DFT results

| compound | symmetry | case | method | calculated bandgap [eV] | expt. |
|---|---|---|---|---|---|
| LaPtGaN | P4/nmm | - | hybrid DFT (HSE06) | 0.0 | - |
| lithium oxide (Li₂O) | Fm-3m | under biaxial strain of -4.5% in the (110) plane, other dimensions fixed | DD-r²SCANH | 8.7 | unstrained Li2O (Fm-3m): band gap 8.0 eV |
| V5Ge | Cmmm | - | TPSS | 0.0 | - |
| RbPbIrH₆ | P3m1 | - | mBJ | 2.6 | - |
| Cs₂Sn₂O₃ | R-3m | - | r²SCAN0 | 2.5 | - |
| SrCa2CuN | P4/mmm | - | LAK | 0.0 | - |
| Ba₂IrO₃ | Immm | - | HSEsol | 0.0 | - |
| C₃BrN | P2₁/m | - | r²SCAN+rVV10+SOC | 3.7 | - |
| sodium tetraiodoaluminate (NaAlI₄) | I-4 | - | DD-r²SCANH | 6.3 | - |
| LaYCu2O2Te2 | P4mm | - | hybrid DFT (HSE06) | 2.0 | - |
| NaHgBiBr3Cl3 | P1 | - | hybrid DFT (HSE06) | 3.9 | - |
| MgGeN2 | R-3m | +1% uniaxial strain along [11-20] | HSE06@PBE | 3.5 | MgGeN2 (Pna21): band gap 4.28 eV (film, optical transmittance) |